[DFT-r2SCAN] GaIn3P2Sb2 (space group R3m, #160): mean atomic volume = 28.7 Å^3/atom
[DFT-r2SCAN] TaNbNi (space group Fmmm): mean atomic volume = 15.5 Å^3/atom
[PET-MAD-S 1.6 (machine-learned potential)] Cd2Nb2Ta (space group I4/mmm, #139): mean atomic volume = 19.2 Å^3/atom
[DFT-r2SCAN] Al3Rh2Mn (space group P4/mmm, #123) (remark: doubtful): mean atomic volume = 13.4 Å^3/atom
[r2SCAN+D3(BJ)] ZrHf2SSe5 (space group Cm, #8): mean atomic volume = 24.8 Å^3/atom
[DFT-PBEsol] RuCoCr6 (space group Pm-3, #200): mean atomic volume = 11.5 Å^3/atom
[DFT-PBEsol] La5PSe4 (space group I4/mmm, #139): mean atomic volume = 27.1 Å^3/atom
[DFT-r2SCAN] NbCuO3 (space group P-1, #2): mean atomic volume = 12.5 Å^3/atom [experiment: NbCuO3 (C2/m): volume = 13.54 Å³/atom (diffraction)]
[DFT-PBEsol] AlZn4Cu4 (space group I4/mmm, #139): mean atomic volume = 12.7 Å^3/atom
[DFT-HSE06] Pt3Pd2Te (space group C2/m, #12): mean atomic volume = 16.1 Å^3/atom
[SCAN] Hf6CN (space group P312, #149): mean atomic volume = 17.3 Å^3/atom
[DFT-r2SCAN] InGa5Sb3BiAs2 (space group Pm): mean atomic volume = 28.2 Å^3/atom